Calculated properties

## Ni2NbSn in Fm-3m
r2SCAN+rVV10 results
average volume per atom: 14.4 Å³/atom
observed: volume = 14.58 Å³/atom (diffraction)